DFT results

| compound | space group | case | method | remark | theoretical band gap [eV] | lab value |
|---|---|---|---|---|---|---|
| marcasite-type RuAs2 | - | - | DFT-LDA | - | 0.42 | band gap = 0.69 eV (powder, temperature-dependent resistivity) |
| SmAlO3 | Pnma | - | vdW-DF2 | 4f levels left out | 4.79 | - |
| zircon LuVO4 | - | - | vdW-DF-cx | - | 2.90 | band gap = 3.79 eV (normal-incidence reflectance maximum) |
| elpasolite Cs2NaBiCl6 | - | geometry: r2SCAN-rVV10 | r2SCANh | - | 4.79 | optical gap = 3.42 eV (UV-vis absorption) |
| ZnAs2 | P21/c | on the r2SCAN structure | G0W0@r2SCAN, plus r2SCAN's shift by spin-orbit coupling | - | 0.99 | band gap = 0.9 eV (298 K) |
| orthorhombic Ga2Sn2S5 | Pna2_1, #33 | single point on the r2SCAN geometry | LC-ωPBE | - | 6.60 | Ga2Sn2S5 (orthorhombic): band gap = 2.14 eV |
| monoclinic KOH | P2_1/c, #14 | - | HSE06 hybrid DFT | - | 5.44 | - |
| Bi12GeO20 | I23 | on the r2SCAN structure | r2SCAN0 | - | 4.62 | optical gap = 3.0 eV (absorption edge, approximate) |
| Pb2V2O5(SeO3)2 | P-1 | - | optB88-vdW | - | 2.37 | Pb2V2O5(SeO3)2 (triclinic): band gap = 2.39 eV |
| monoclinic Re4Si7 | Cm, #8 | single point on the r2SCAN geometry | GLLB-SC | - | 0.13 | ReSi1.75 (alloy, triclinic, P1): band gap = 0.12 eV (298 K, indirect, optical measurements) |
| MgAl2O4 spinel | Fd-3m | on the r2SCAN structure | LAK | - | 6.44 | - |
| calcite-type VBO3 | R-3c | on the r2SCAN+U structure | r2SCAN0 | - | 4.21 | - |
| inverse spinel CuFe2O4 | Imma, #74 | - | BLYP | - | 0.00 | - |
| orthorhombic SiSe2 | - | geometry: r2SCAN-rVV10 | HISS | - | 3.01 | SiSe2 (phase not stated): band gap = 2.4 eV |
| chalcopyrite CuFeS2 | - | single point on the r2SCAN geometry | G0W0@r2SCAN with spin-orbit coupling | - | 0.77 | band gap = 0.53 eV (chalcopyrite, 298 K) |
| zinc-blende BeS | F-43m, #216 | single point on the r2SCAN geometry | GLLB-SC | - | 4.99 | band gap = 5.5 eV |
| grossular (Ca3Al2Si3O12) | - | - | optB88-vdW | - | 5.19 | - |
| monoclinic LaVI5O16 | P2_1/c, #14 | - | r2SCAN+D4 | - | 1.50 | - |
| tetragonal spinel LiZnNbO4 | - | - | B3LYP | - | 4.87 | - |
| Ruddlesden-Popper Ba2ZrS4 | - | geometry: r2SCAN-rVV10 | evGW0 | - | 1.95 | - |
| CdI2-type VCl2 | - | - | HSE06+D3 | - | 4.31 | - |
| CdCl2-type NiCl2 | - | r2SCAN+U+rVV10 relaxed structure | G0W0@r2SCAN | by VASP | 4.37 | band gap = 4.7 eV |
| monoclinic K2Sn2S5 | C2/c, #15 | geometry: r2SCAN-rVV10 | G0W0@r2SCAN | - | 2.81 | band gap = 2.36 eV (monoclinic) |
| monoclinic CaAl4O7 | C2/c, #15 | - | vdW-DF2 | - | 3.79 | - |
| zabuyelite (Li2CO3) | C2/c, #15 | - | r2SCAN+rVV10 | - | 5.80 | optical gap = 7.5 eV (roughly, between 7.1 and 7.6 eV by the onset's assumed shape, at 295 K, by reflection electron energy loss spectroscopy) |
| monoclinic CsSbS2 | P2_1/c, #14 | geometry: r2SCAN-rVV10 | HSE06 hybrid DFT | - | 2.62 | - |
| klockmannite CuSe | P63/mmc | - | HSEsol | - | 0.00 | - |
| wolframite-type MgWO4 | - | single point on the r2SCAN geometry | GLLB-SC | - | 5.60 | band gap = 4.06 eV (wolframite, direct, optical absorption) |
| tetragonal PbTiO3 | P4mm | - | MS2 | - | 1.95 | - |
| Tl3AsS4 fangite | - | - | revPBE | it relaxed far from the starting structure | 2.05 | band gap = 1.8 eV |
| Magnéli phase V5O9 | - | DFT+U geometry obtained with the r2SCAN functional | HSE06 hybrid DFT | - | 0.77 | band gap = 0.2 eV |
| C1b MnNiSb | - | single point on the r2SCAN geometry | HSE06 hybrid DFT | - | 0.00 | band gap = 0 eV (C1_b half-Heusler, metallic, no gap) |